First-principles data

La$_4$B$_2$CI$_5$ (C2/m), r²SCAN geometry, b < c < a setting by r²SCAN with spin–orbit coupling + Boltzmann transport with a constant mean free path (remark: the same calculation in r2SCAN missed its lab check; without dispersion, so weakly bound layers or chains may lie too far apart; so anisotropic that a polycrystal's value can lie far from the mean; numerically unsure, as it hardly conducts in one direction) → apparent Hall density at T = 295 K based on the magnitude of the average R$_H$ 0.0218 ×10²² cm⁻³
Ir3W surface alloy on Ir(111), confined to the top layer by r²SCAN+rVV10 (remark: the program warned about an electronic state; the added element's arrangement is assumed) → ε$_d$ − E$_F$ of surface-layer Ir -2.29 eV, ε$_d$ − E$_F$ of surface-layer W -0.55 eV
aqueous-phase reaction of H$_3$PO$_4$, aided by H$_3$O⁺, with the silicon nitride model compound Si(NH$_2$)$_2$(OH)-NHSiH$_3$ to break the Si–N bond, with 3 extra water molecules treated explicitly, 1 mol L⁻¹ preassembled etchant, via an associative pathway by ωB97M-V/SMD//B3LYP-D4 (remark: this method missed its lab check; no saddle was found, so a constrained structure stands in for it) → electronic energy change from the isolated reactants to the fourth TS (cleavage of the silicon–nitrogen bond) -106.1 kJ/mol
bare Mo(110), Si atom (bonded to N and 3 C) of intact adsorbed SiMe3(NEt2), coverage 0.89 per nm² by r²SCAN on r²SCAN+rVV10 geometries → atoms-in-molecules (AIM) charge on Si in the ground state 2.83 e
CrB-type tungsten monoboride by r²SCAN with spin–orbit coupling + Boltzmann transport (remark: the same calculation in r2SCAN missed its lab check) → electrical resistivity due to phonon scattering at 373 K, current along a 24.7 μΩ cm, electron-phonon resistivity at 373 K along [010] 18.0 μΩ cm, c-axis phonon-limited resistivity at 373 K 16.2 μΩ cm, phonon-limited electrical resistivity at 373 K, averaged over directions 19.0 μΩ cm
amorphous HfO2 with 6.7 OH per nm², reaction O-H* + BuCCH → O-(BuCCH·H)* (BuCCH = 1-hexyne), 1.19 nm² cell by rev-vdW-DF2//r²SCAN+rVV10 (remark: not checked against measurements; one patch of a glass that a learned potential made) → reaction energy with the products still adsorbed and the surface annealed, referenced to the separated reactants -1.94 eV
carbon (Fd-3m), B–Al defect pair (B$_\text{C}$–Al$_\text{C}$), charge-state-specific ground-state geometry by r²SCAN → acceptor ionization energy (-1/0) 1.70 eV, pressure coefficient of the energy separation from the VBM up to the (0/-1) level 4 meV/GPa, shift per unit pressure of the (0/-1) trap depth measured from the conduction band edge, E$_C$ − E$_T$ 1 meV/GPa
orthorhombic Hf$_{0.5}$Zr$_{0.5}$O$_2$ thin film between (111)-oriented TiN electrodes, O atom (bonded to 3 Ti at 1.99 to 2.13 Å and 1 Zr at 2.03 Å; 1.1 Å outside the electrode's outer plane that the polarization points towards) in a stack by LAK ΔSCF on r²SCAN geometries (remark: atoms' shifts narrowly missed their lab check; one small model of the interface; the stack's own moments are left out; the oxide's binding energies are probably too high) → O 1s binding energy relative to the Fermi level, calibrated to one measured line 531.01 eV
zircon-type ZrSiO$_4$, Ge substitutional on Si (Ge$_\text{Si}$) by HSE (remark: this charge state isn't settled) → shortest Ge–O separation, defect charge 0 1.72 Å, Ge dopant offset from the lattice site at q = 0 0.00 Å, shortest Ge–O separation, defect charge -2 1.92 Å, Ge dopant offset from the lattice site at q = -2 0.47 Å
Cu_2 on the (101) face of α-cristobalite SiO$_2$, single silanol number 4.9 OH/nm², lowest-energy structure found, unreacted with the surface by rev-vdW-DF2 (remark: the same calculation in r2SCAN+rVV10 missed its lab check) → average adatom–adatom binding energy per atom of the cluster, isolated-adatom reference (positive = attractive) 1.19 eV, energy required to detach a single atom from the cluster onto the bare surface as an isolated adatom 2.38 eV, E$_{form}$ per atom (vs. bulk metal) 1.95 eV, per-atom atomisation energy of the adsorbed cluster into gas-phase atoms, leaving the clean slab 1.65 eV
free-standing (001) slab of polar orthorhombic (Pca21) Hf$_{0.5}$Zr$_{0.5}$O$_2$ with 6 cation layers, polar axis c, Hf and Zr in alternate planes, with 1 × (O replaced by N on the positive face and O replaced by F on the negative face) per 26 Å² cell by r²SCAN+rVV10 (remark: not checked against measurements; rough, as the bare film leaves this phase) → energy change from the bare film (per pair of charges put on the faces, taking up HF and NH3 and giving off H2O, negative if favorable) 2.080 eV
elementary step SiCl$_2$I$_2$* + * → SiClI$_2$* + Cl* on NiSi$_2$(111) with Si termination by RPBE//rev-vdW-DF2 (remark: a lower path, on which other bonds change too, may exist; the reactant is unbound in this method, so this means little) → transition-state energy relative to the adsorbed reactant 0.93 eV
gas-phase dissociation Pt(CO)2(SMe2) → Pt(CO)2 + Me2S by r²SCAN-D4//ωB97X-D3(BJ) (remark: not checked against measurements) → 0 K bond dissociation energy 0.91 eV
rutile GeO2 (P42/mnm), vacancy of Ge, charge 0, spin 1, about Cs symmetry, nucleus: Ge with 6 O at 1.78 to 2.13 Å, 2.83 Å from the atom with the most spin by DD-PBE0 on HSE06 geometries (remark: a lower, rearranged state exists; the state is in doubt; the ground state is unsure; the isotropic part lacks core polarization) → isotropic ⁷³Ge hyperfine constant 0.52 MHz, anisotropic ⁷³Ge hyperfine coupling constant b (A∥ = a + 2b) -0.55 MHz
gas-phase dissociation ZnCl2(OMe2) → ZnCl2 + Me2O by ωB97M-V//ωB97X-D3(BJ) (remark: not checked against measurements) → 0 K bond dissociation energy 0.72 eV
Cu_2 on clean InP(110), no chemical reaction with the support by rev-vdW-DF2 (remark: the same calculation in r2SCAN+rVV10 missed its lab check; rests on an intact structure that is metastable against reacting with the surface) → energy of the heaped or upright form less the flat-lying form 0.82 eV
gas-phase dissociation RhMeF⁻ → RhMe⁻ + F by ωB97M-V//ωB97X-D3(BJ) (remark: not checked against measurements) → ΔE of dissociation at 0 K 5.10 eV
reaction cyclo[CH(SiI3)CHCHCHCH]* → cyclo[CH(SiI2)CHCHCHCH]* + I* on Si-terminated C49-TiSi2(021) (axes a < c < b) by harmonic transition-state theory on rev-vdW-DF2 (remark: this method missed its lab check on barriers) → log10 of the forward rate coefficient in s⁻¹ at 200 °C 8.2, log10 of the forward rate coefficient in s⁻¹ at 300 °C 9.0, log10 of the forward rate coefficient in s⁻¹ at 400 °C 9.6, log10 of the reverse reaction rate per site in s⁻¹ at unit coverages and 300 °C -0.3, log10 γ at 300 °C, γ = reaction probability per gas-surface collision -0.1
amorphous Si$_3$N$_4$ with surface densities of 4.3 NH$_2$ and 4.3 NH per nm², MoO2Cl2 adsorbed on a full inhibitor layer of methanesulfonic acid (bound by MeSO3H + NH2* → CH3SO3* + NH3; 3.4 per nm²), less one molecule per cell,, simulation cell cross-section 1.16 nm² by transition-state theory on HSE06-D3(BJ)//r²SCAN+rVV10 (remark: not checked against measurements; one patch of a glass that a learned potential made; the slab has a lower form; with estimated vibrations) → E$_a$(molecular desorption, 400 °C) in the Arrhenius rate law 1.24 eV, log10 of the rate coefficient for molecular desorption in s⁻¹ at 250 °C 6.2, log10 of the rate coefficient for molecular desorption in s⁻¹ at 400 °C 8.9, log10 of the rate coefficient for molecular desorption in s⁻¹ at 550 °C 10.6
wurtzite AlN co-doped with Be on 4.17% of cation sites and O on 4.17% of anion sites, σ = 0, monodomain, single SQS configuration, Al$_{46}$Be$_2$N$_{46}$O$_2$ by r²SCAN (remark: not checked against measurements) → 33 component of the piezoelectric stress tensor e 1.49 C/m², 31 component of the piezoelectric stress tensor e -0.51 C/m², 15 component of the piezoelectric stress tensor e -0.26 C/m², substrate-clamped piezoelectric coefficient (e$_{31}$,f) -0.91 C/m²
Co(CO)$_3$(NO) adsorbed on the hydroxylated anatase TiO$_2$ (001) surface (4.7 terminal OH nm⁻²), associative (non-dissociative) adsorption at 0.78 nm⁻² by r²SCAN+rVV10 (remark: not checked against measurements; the real surface's reconstruction is left out) → E$_{ads}$ (negative for stable adsorption) -0.59 eV
reaction Ru(cymene)(chd)* → Ru(cyclo[C(CH(CH3)2)CHCHC(CH2)CHCH])(chd)* + H* on Ru(0001) precovered with 10.1 H per nm², 1.59 nm² cell, chd: 1,3-cyclohexadiene, cymene: p-cymene by optB88-vdW//rev-vdW-DF2 (remark: the same calculation in rev-vdW-DF2 missed its lab check on clean surfaces' barriers; the search may have missed a lower arrangement of the layer; any barrier to entering the layer is left out) → apparent activation energy relative to the gas-phase reactant -0.96 eV
gaseous Sn(CH2Ph)Cl3, name: (benzyl)trichlorotin by PBE0-D3(BJ)//ωB97X-D3(BJ) (remark: not checked against measurements) → vertical ionization potential 8.83 eV, IP_ad 8.49 eV, vertical electron affinity 0.63 eV, adiabatic electron affinity 1.95 eV, anion vertical detachment energy 3.34 eV
wurtzite Al$_{0.83}$Sc$_{0.17}$N alloyed with In at 16.7% of the cation sites, zero external stress, single Al$_{32}$Sc$_8$In$_8$N$_{48}$ SQS cell, concerted ferroelectric switching via layered hexagonal geometry by DFT-LDA (remark: not checked against measurements) → energy barrier for polarization reversal 181.2 meV per formula unit, end-point energy difference of the switching path (final minus initial) at fixed dopant arrangement -0.1 meV per formula unit, half of the polarisation reversal 2P_s along the c-axis 122.3 μC/cm2
B1-phase AlN with Nd occupying 8.33% of cation sites, 0 GPa, Al$_{44}$Nd$_4$N$_{48}$ quasirandom supercell, single configuration by r²SCAN+rVV10 (remark: not checked against measurements) → unit-cell parameter a 4.192 Å
gaseous chd, name: 1,3-cyclohexadiene by ωB97X-D3(BJ) → minimum Hirshfeld charge on a single CH group -0.02 e, most positive Hirshfeld charge on a single CH group 0.00 e, Hirshfeld partial charge of each CH$_2$ moiety 0.02 e
Langmuir–Hinshelwood reaction H$_2$(a) + F(a) → HF(a) + H(a) on the Si-terminated (011) face of IrSi (Miller indices for b < a < c) by RPBE//rev-vdW-DF2 (remark: not checked against measurements) → surface reaction energy ΔE, each adsorbate in its own cell 1.04 eV
ScRuSi (Pnma) by RPBE → a-axis lattice constant 6.7036 Å, lattice constant b 4.1831 Å, c 7.0457 Å [experiment: a = 6.622, b = 4.1, c = 7.044 Å (orthorhombic Co2P-type (TiNiSi-type), 300 K, powder XRD, on the paper's own axes)]
δ-zirconium(II) hydride (Fm-3m), r²SCAN geometry by HSE (remark: the lattice has imaginary phonons at 295 K in one or more functionals) → average Fermi velocity 3.38 ×10⁵ m/s
free-electron attachment to vapor-phase AgCl(CO) releasing one chlorine atom and leaving Ag(CO)⁻ as a loosely bound adduct of its fragments by ωB97M-V//ωB97X-D3(BJ) (remark: not checked against measurements) → E$_{th}$ (thermochemical, 0 K) 3.16 eV
AuTlSb (Pna2$_1$), r2SCAN-optimized geometry with lattice parameters c < a < b by PBEsol + Boltzmann transport with a constant mean free path (remark: the same calculation in r2SCAN missed its lab check; without dispersion, so weakly bound layers or chains may lie too far apart; so anisotropic that a polycrystal's value can lie far from the mean) → apparent Hall density at T = 295 K based on the magnitude of the average R$_H$ 0.378 ×10²² cm⁻³, Hall-effect mobility at 295 K per nm of carrier mean free path 2.95 cm² V⁻¹ s⁻¹
rhodium monosilicide (Pnma), Ni substitutional on Si (Ni$_\text{Si}$) by PBEsol + defect scattering theory (remark: not checked against measurements; only the initial slope, as a whole at.% may add far less; it's magnetic in only some functionals) → isotropic average of the dilute-limit defect resistivity per at.% 247 μΩ cm per at.%